LiNbO3-type MnSnO$_3$ was studied in PET-OMat-S (machine-learned potential), where its isotropic shear modulus μ (Hill approximation) equals 69.96 GPa, its E$_{VRH}$ equals 181.9 GPa, its isotropic Poisson ratio (VRH) equals 0.300, its longitudinal wave velocity of the polycrystalline aggregate equals 6.402 km/s, its v$_t$ (polycrystal) equals 3.420 km/s and its Debye temperature from elastic wave velocities equals 492.7 K.
Within GFN1-xTB (tight binding), InN is found to have an isotropic shear modulus μ (Hill approximation) of 28.56 GPa, an E$_{VRH}$ of 76.25 GPa, a c$_{11}$ of 118.8 GPa, a c$_{12}$ of 56.99 GPa, a c$_{13}$ of 52.35 GPa and a c$_{33}$ of 131.1 GPa. Experiment gives InN (P63mc) a C12 of 104 GPa (wurtzite, 300 K). Experiment gives InN (P63mc) a C11 of 225 GPa (film, grazing-incidence inelastic x-ray scattering), a C13 of 108 GPa (film, grazing-incidence inelastic x-ray scattering) and a C33 of 265 GPa (film, grazing-incidence inelastic x-ray scattering).
Within PET-OMat-S (machine-learned potential), hexagonal Hf$_2$W$_2$CN$_3$ (space group #187) is found to have an isotropic shear modulus μ (Hill approximation) of 149.6 GPa, an E$_{VRH}$ of 382.6 GPa, a c$_{11}$ of 443.6 GPa, a c$_{12}$ of 138.8 GPa, a c$_{13}$ of 228.1 GPa and a c$_{33}$ of 569.1 GPa.
monoclinic TiPtSi$_2$ (space group #6) was studied in PET-OMAD-S (machine-learned potential), where its isotropic shear modulus μ (Hill approximation) equals 53.76 GPa and its E$_{VRH}$ equals 144.3 GPa.
Within PET-MAD-S 1.6 (machine-learned potential), tetragonal LaYPt$_4$Si$_4$ (space group #99) is found to have an isotropic shear modulus μ (Hill approximation) of 40.89 GPa, an E$_{VRH}$ of 111.5 GPa, a c$_{11}$ of 208.7 GPa, a c$_{12}$ of 73.10 GPa, a c$_{13}$ of 118.3 GPa and a c$_{33}$ of 200.3 GPa.
trigonal AlIn$_2$N$_3$ (space group #164) was studied in r²SCAN, where its isotropic shear modulus μ (Hill approximation) equals 120.6 GPa, its E$_{VRH}$ equals 303.5 GPa, its c$_{11}$ equals 380.6 GPa, its c$_{12}$ equals 144.2 GPa and its c$_{13}$ equals 95.91 GPa.
Within PET-OMat-S (machine-learned potential), PdPtTe2 (space group P-3m1) is found to have an isotropic shear modulus μ (Hill approximation) of 18.56 GPa, an E$_{VRH}$ of 52.33 GPa, a c$_{11}$ of 130.7 GPa, a c$_{12}$ of 93.09 GPa, a c$_{13}$ of 74.05 GPa and a c$_{33}$ of 130.8 GPa.
Within PET-OMat-S (machine-learned potential), rhombohedral TaCr$_4$C$_5$ (space group #166) is found to have an isotropic shear modulus μ (Hill approximation) of 137.4 GPa, an E$_{VRH}$ of 343.0 GPa, a c$_{11}$ of 394.8 GPa, a c$_{12}$ of 117.6 GPa, a c$_{13}$ of 162.5 GPa and a c$_{33}$ of 369.7 GPa.
Within PET-OMat-S (machine-learned potential), cubic PtCuAl (space group #216) is found to have an isotropic shear modulus μ (Hill approximation) of 10.62 GPa, an E$_{VRH}$ of 31.01 GPa, a c$_{11}$ of 145.6 GPa, a c$_{12}$ of 123.6 GPa and a c$_{44}$ of 10.37 GPa.
Within MACE-MPA-0 (machine-learned potential), Zr3CN2 (space group C2/m) is found to have an isotropic shear modulus μ (Hill approximation) of 162.5 GPa, an E$_{VRH}$ of 401.4 GPa, an isotropic Poisson ratio (VRH) of 0.235, a longitudinal wave velocity of the polycrystalline aggregate of 8.209 km/s, a v$_t$ (polycrystal) of 4.830 km/s and a Debye temperature from elastic wave velocities of 687.3 K.
Within PET-OMat-S (machine-learned potential), monoclinic TaNbC (space group #10) is found to have an isotropic shear modulus μ (Hill approximation) of 100.2 GPa and an E$_{VRH}$ of 261.2 GPa.
Within EAM (force field), Fe5Co2Pd2Pt (space group Amm2) (remark: doubtful: it relaxed to a cell whose proportions differ from the given one's by over 8%) is found to have an isotropic shear modulus μ (Hill approximation) of 60.10 GPa, an E$_{VRH}$ of 163.2 GPa, an isotropic Poisson ratio (VRH) of 0.358, a longitudinal wave velocity of the polycrystalline aggregate of 4.973 km/s, a v$_t$ (polycrystal) of 2.339 km/s and a Debye temperature from elastic wave velocities of 340.8 K.
diamond cubic Sn was studied in GFN1-xTB (tight binding), where its isotropic shear modulus μ (Hill approximation) equals 17.48 GPa, its E$_{VRH}$ equals 47.70 GPa, its c$_{11}$ equals 74.54 GPa, its c$_{12}$ equals 50.70 GPa, its c$_{44}$ equals 22.60 GPa and its isotropic Poisson ratio (VRH) equals 0.364. In the lab, it shows a C11 of 69 GPa (inelastic neutron scattering), a C12 of 29.3 GPa (gray tin) and a C44 of 32 GPa (inelastic neutron scattering data). In the lab, Sn (I41/amd) shows a Young's modulus of 49.9 GPa (cast) and a Poisson's ratio of 0.33 (293 K, annealed). In the lab, Sn (tetragonal, I41/amd) shows a shear modulus of 18 GPa (298 K).
Within rigid-ion Morse (force field), orthorhombic ordered Mg$_{0.5}$Zn$_{0.5}$O (space group #25) is found to have an isotropic shear modulus μ (Hill approximation) of 33.82 GPa and an E$_{VRH}$ of 93.66 GPa.
CaSnO3 (space group Pm-3m) (on the lattice of SrSnO3) was studied in CHGNet 0.3.0 (machine-learned potential), where its isotropic shear modulus μ (Hill approximation) equals 53.99 GPa, its E$_{VRH}$ equals 142.7 GPa, its c$_{11}$ equals 239.3 GPa, its c$_{12}$ equals 80.73 GPa, its c$_{44}$ equals 41.57 GPa and its isotropic Poisson ratio (VRH) equals 0.322. Measurements on unstrained CaSnO3 (Pnma) find a shear modulus of 88 GPa (powder, ultrasonic interferometry).
Within LDA, vacancy-ordered double perovskite Cs$_2$SnCl$_6$ is found to have an isotropic shear modulus μ (Hill approximation) of 10.70 GPa, an E$_{VRH}$ of 27.44 GPa, a c$_{11}$ of 30.99 GPa, a c$_{12}$ of 16.08 GPa and a c$_{44}$ of 13.63 GPa.
ZrTiS4 (space group P-3m1) was studied in SevenNet-l3i5+D3(BJ) (machine-learned potential), where its isotropic shear modulus μ (Hill approximation) equals 29.43 GPa, its E$_{VRH}$ equals 71.43 GPa, its c$_{11}$ equals 130.4 GPa, its c$_{12}$ equals 30.06 GPa, its c$_{13}$ equals 11.68 GPa and its c$_{33}$ equals 50.78 GPa.
cubic diamond (C) was studied in MACE-MPA-0 (machine-learned potential), where its isotropic shear modulus μ (Hill approximation) equals 401.3 GPa, its E$_{VRH}$ equals 877.0 GPa, its c$_{11}$ equals 738.1 GPa, its c$_{12}$ equals 169.2 GPa, its c$_{44}$ equals 505.3 GPa and its isotropic Poisson ratio (VRH) equals 0.093. In experiments on it, the shear modulus is 536 GPa (diamond, treated as isotropic solid), the Young's modulus is 1140 GPa (diamond), the C11 is 1076 GPa (diamond, 300 K), the C12 is 125 GPa (diamond, 300 K), the C44 is 574 GPa (diamond, single crystal, 300 K, inelastic X-ray scattering) and the Poisson's ratio is 0.07 (diamond, 298 K).
cubic NiAg$_3$ (space group #221) was studied in EAM (force field), where its isotropic shear modulus μ (Hill approximation) equals 40.77 GPa, its E$_{VRH}$ equals 109.7 GPa, its c$_{11}$ equals 148.8 GPa, its c$_{12}$ equals 103.1 GPa, its c$_{44}$ equals 60.04 GPa and its isotropic Poisson ratio (VRH) equals 0.345.
Within PBEsol, orthorhombic LiScO$_2$ (space group #62) is found to have an isotropic shear modulus μ (Hill approximation) of 45.53 GPa, an E$_{VRH}$ of 118.3 GPa, an isotropic Poisson ratio (VRH) of 0.299, a longitudinal wave velocity of the polycrystalline aggregate of 7.251 km/s and a v$_t$ (polycrystal) of 3.882 km/s.
Within PET-OMAD-S (machine-learned potential), tetragonal Cu$_2$GaBTe$_4$ (space group #82) is found to have an isotropic shear modulus μ (Hill approximation) of 29.75 GPa, an E$_{VRH}$ of 77.21 GPa, a c$_{11}$ of 91.18 GPa, a c$_{12}$ of 50.17 GPa, a c$_{13}$ of 50.68 GPa and a c$_{33}$ of 87.69 GPa.
trigonal ordered Ga$_{0.5}$Al$_{0.5}$As (space group #156) (using the GaAlP$_2$ cell parameters) was studied in PET-MAD-S 1.6 (machine-learned potential), where its isotropic shear modulus μ (Hill approximation) equals 40.94 GPa, its E$_{VRH}$ equals 109.5 GPa, its c$_{11}$ equals 172.9 GPa, its c$_{12}$ equals 88.63 GPa, its c$_{13}$ equals 70.85 GPa and its c$_{33}$ equals 207.5 GPa.
Within PET-OMat-S (machine-learned potential), PtCd2 (space group Fm-3m) is found to have an isotropic shear modulus μ (Hill approximation) of 11.33 GPa, an E$_{VRH}$ of 32.49 GPa, a c$_{11}$ of 95.42 GPa, a c$_{12}$ of 75.31 GPa, a c$_{44}$ of 12.27 GPa and an isotropic Poisson ratio (VRH) of 0.434.
Within PBE, cubic perovskite PbZrO$_3$ is found to have an isotropic shear modulus μ (Hill approximation) of 79.41 GPa, an E$_{VRH}$ of 203.7 GPa, a c$_{11}$ of 293.1 GPa, a c$_{12}$ of 87.56 GPa and a c$_{44}$ of 66.78 GPa. Measurements on it find a C11 of 212 GPa (cubic perovskite, single crystal, paraelectric phase, 151 K above Tc, slightly clamped, Brillouin light scattering) and a C44 of 62.6 GPa (cubic perovskite, single crystal, paraelectric phase, close to the antiferroelectric transition temperature, Brillouin light scattering).
tetragonal ZrVN$_2$ (space group #123) was studied in MACE-MPA-0 (machine-learned potential), where its isotropic shear modulus μ (Hill approximation) equals 100.7 GPa, its E$_{VRH}$ equals 263.7 GPa, its c$_{11}$ equals 364.8 GPa, its c$_{12}$ equals 171.2 GPa, its c$_{13}$ equals 144.4 GPa and its c$_{33}$ equals 421.4 GPa.
Within PET-OMat-S (machine-learned potential), trigonal InGa$_2$BAs$_4$ (space group #156) is found to have an isotropic shear modulus μ (Hill approximation) of 32.89 GPa, an E$_{VRH}$ of 84.17 GPa, a c$_{11}$ of 101.3 GPa, a c$_{12}$ of 42.50 GPa, a c$_{13}$ of 34.79 GPa and a c$_{33}$ of 151.2 GPa.
Within AM05, tetragonal ordered HgS$_{0.5}$Se$_{0.5}$ (space group #115) (using the Cd$_2$SSe cell parameters) is found to have an isotropic shear modulus μ (Hill approximation) of 10.24 GPa, an E$_{VRH}$ of 29.29 GPa, a c$_{33}$ of 79.60 GPa, a c$_{44}$ of 17.81 GPa, a v$_t$ (polycrystal) of 1.126 km/s and a Debye temperature from elastic wave velocities of 128.1 K.
Rb2Cs2PCl (space group R-3m) was studied in PBE+D3(BJ), where its isotropic shear modulus μ (Hill approximation) equals 4.87 GPa, its E$_{VRH}$ equals 12.56 GPa, its c$_{11}$ equals 19.69 GPa, its c$_{12}$ equals 7.76 GPa, its c$_{13}$ equals 6.63 GPa and its c$_{33}$ equals 11.88 GPa.
Within MACE-MPA-0 (machine-learned potential), monoclinic Cu$_2$InGaO$_4$ (space group #12) is found to have an isotropic shear modulus μ (Hill approximation) of 44.05 GPa, an E$_{VRH}$ of 118.4 GPa, an isotropic Poisson ratio (VRH) of 0.344, a longitudinal wave velocity of the polycrystalline aggregate of 5.533 km/s, a v$_t$ (polycrystal) of 2.701 km/s and a Debye temperature from elastic wave velocities of 385.1 K.
LaB6 (space group Pm-3m) (on the lattice of CaB6) was studied in MACE-MPA-0 (machine-learned potential), where its isotropic shear modulus μ (Hill approximation) equals 107.0 GPa, its E$_{VRH}$ equals 275.2 GPa, its c$_{11}$ equals 437.6 GPa, its c$_{12}$ equals 101.7 GPa, its c$_{44}$ equals 78.54 GPa and its isotropic Poisson ratio (VRH) equals 0.285. As measured, unstrained LaB6 (Pm-3m) has a Young's modulus of 479 GPa (298 K), a C11 of 453.3 GPa (single crystal, 300 K, sound velocity), a C12 of 18.2 GPa (single crystal, 300 K, sound velocity), a C44 of 84 GPa (single crystal, 200 K, ultrasonic) and a Poisson's ratio of 0.2.
trigonal HgZn$_2$O$_3$ (space group #156) was studied in MACE-MPA-0 (machine-learned potential), where its isotropic shear modulus μ (Hill approximation) equals 25.71 GPa, its E$_{VRH}$ equals 71.29 GPa, its c$_{11}$ equals 145.1 GPa, its c$_{12}$ equals 76.24 GPa, its c$_{13}$ equals 76.39 GPa and its c$_{33}$ equals 203.4 GPa.
Within SevenNet-0 (machine-learned potential), rhombohedral Sr$_2$NF (space group #166) is found to have an isotropic shear modulus μ (Hill approximation) of 26.33 GPa, an E$_{VRH}$ of 68.26 GPa, a c$_{11}$ of 100.9 GPa, a c$_{12}$ of 40.12 GPa, a c$_{13}$ of 32.65 GPa and a c$_{33}$ of 90.68 GPa.